compound; symmetry; system; functional; remark; V/N [Å3/atom]; observed
TaNb4CN4; Amm2, No. 38; -; r2SCAN meta-GGA; -; 11.0; -
MnZnTe2; P-3m1, No. 164; -; DFT (PBEsol); not the ground state; 22.6; -
Bi-IV; -; -1% biaxial strain in the (001) plane; PET-OMat-S (machine-learned potential); -; 32.1; unstrained Bi (R-3m): volume = 35.38 Å³/atom (diffraction)
TaVN2; P-6, No. 174; -0.75% uniaxial strain along [1-100]; PET-OMAD-S (machine-learned potential); -; 10.1; -